Computed values

We ran r²SCAN on the (100) surface of MoGeSi (space group P4/nmm) (6.8 Å film) and found that its calculated VBM–CBM gap is 0.00 eV.

When HgZnSeTe(010) surface (space group Pmn21, no. 31) (d_slab = 8.7 Å) is calculated with N12-SX, the calculated VBM–CBM gap is 1.69 eV.

When a (11-20) film of Rb2YScS4 (about 8 Å thick, with K for the outermost Rb) is calculated with HSE06, the calculated VBM–CBM gap is 3.29 eV.

When RuRh4 (space group C2/m, no. 12) is calculated with HSE06, the calculated VBM–CBM gap is 0.00 eV.

When TiIrPt (space group P63/mmc, no. 194) is calculated with HSE03+SOC, the calculated VBM–CBM gap is 0.00 eV.

We ran HSEsol on the (010) surface of BaMg2S3 (space group Immm) (5.2 Å film) and found that its calculated VBM–CBM gap is 3.83 eV.

When PdSeI2 (space group P21/m, no. 11) is calculated with r²SCAN+D3(BJ), the calculated VBM–CBM gap is 0.00 eV.

We ran TPSS on BaSrSnO4 (space group Cmcm) and found that its calculated VBM–CBM gap is 3.04 eV.

We ran r²SCAN on Pd6ZnSi(100) surface (space group I4/mmm, no. 139) (d_slab = 4.0 Å) and found that its calculated VBM–CBM gap is 0.00 eV.

We ran HSE06 on FeCo3Ni8(10-10) surface (space group P-31m, no. 162) (d_slab = 7.4 Å) and found that its calculated VBM–CBM gap is 0.00 eV.

When LaTl5S4(100) surface (space group C2/m, no. 12) (d_slab = 16.6 Å) is calculated with GW (G₀W₀@PBEsol), the calculated VBM–CBM gap is 2.00 eV.

We ran HSE06+D3(BJ) on an atomically thin sheet of TaTe3 (space group P21/m, no. 11) (2 ML) and found that its calculated VBM–CBM gap is 0.00 eV.

We ran LDA (VWN) on Ni5As(110) surface (space group C2/m, no. 12) (d_slab = 8.1 Å) and found that its calculated VBM–CBM gap is 0.00 eV.

When the (100) surface of AuSnAs (space group C2) (6.7 Å film) is calculated with optB88-vdW, the calculated VBM–CBM gap is 0.00 eV.

In experiments on HfS2 (P-3m1), the band gap is 1.96 eV (1T octahedral layered). When 1T-HfS2 (space group P-3m1, no. 164) is calculated with PBE0@PBE, the calculated VBM–CBM gap is 2.62 eV.

We ran r²SCAN on a (0001)-oriented film of MgAg3In3 (slab thickness of about 11 Å, indexed in the ordered cell, In atoms nearest the surface replaced with Tl) and found that its calculated VBM–CBM gap is 0.00 eV.

When a sheet of TiP2O6F2 (space group P-3) (1 layer) is calculated with r²SCAN, the calculated VBM–CBM gap is 3.65 eV.

We ran HSE06 on RbRuF6 (space group R-3m, no. 166) and found that its calculated VBM–CBM gap is 3.74 eV.

When cubic Zr2C(001) surface (space group Fd-3m, no. 227) (d_slab = 4.7 Å) is calculated with r²SCAN+SOC (remark: doubtful: the gap is so narrow that the bands may be crossed or inverted), the calculated VBM–CBM gap is 0.07 eV.

We ran optPBE-vdW on HfNi3Zn2(10-10) surface (space group P-3m1, no. 164) (d_slab = 10.8 Å) and found that its calculated VBM–CBM gap is 0.00 eV.

We ran HSE03 on the (010) surface of CuAlSTe (space group Cc) (15.9 Å film) and found that its calculated VBM–CBM gap is 1.95 eV.

We ran HSE06 on CeRu2P2(100) surface (space group I4/mmm, no. 139) (d_slab = 4.0 Å) and found that its calculated VBM–CBM gap is 0.00 eV.

When MgTaPt2(110) surface (space group P4/mmm, no. 123) (d_slab = 6.1 Å) is calculated with HISS+SOC, the calculated VBM–CBM gap is 0.00 eV.

When a sheet of Eu3Bi2S4F4 (space group I4/mmm) (2 layers) is calculated with rVV10, the calculated VBM–CBM gap is 0.00 eV.

We ran HSE06 on the (010) surface of Ba2HgAsSb (space group P21/m) (9.4 Å film) and found that its calculated VBM–CBM gap is 1.38 eV.

When an atomically thin sheet of C2N2H5Cl (space group Cmc21, no. 36) (number of layers: 1) is calculated with HISS, the calculated VBM–CBM gap is 7.28 eV.

We ran PBEsol+D3(BJ) on Cs3Cl2Br(10-10) surface (space group P-3m1, no. 164) (d_slab = 12.8 Å) and found that its calculated VBM–CBM gap is 3.70 eV.

We ran HSE12 on PbTe3 (space group P4/nmm, no. 129) and found that its calculated VBM–CBM gap is 0.00 eV.

When AuCu4(110) surface (space group I4/m, no. 87) (d_slab = 12.4 Å) is calculated with r²SCAN+SOC, the calculated VBM–CBM gap is 0.00 eV.

We ran BEEF-vdW on In5Ge (space group Cmmm) and found that its calculated VBM–CBM gap is 0.00 eV.

We ran HISS+SOC on the (10-10) surface of Y3PtAl3Ge2 (space group P-62m) (12.0 Å film) and found that its calculated VBM–CBM gap is 0.00 eV.

When Pd5AuIn6(001) surface (space group P2/m, no. 10) (d_slab = 20.9 Å) is calculated with HSEsol, the calculated VBM–CBM gap is 0.00 eV.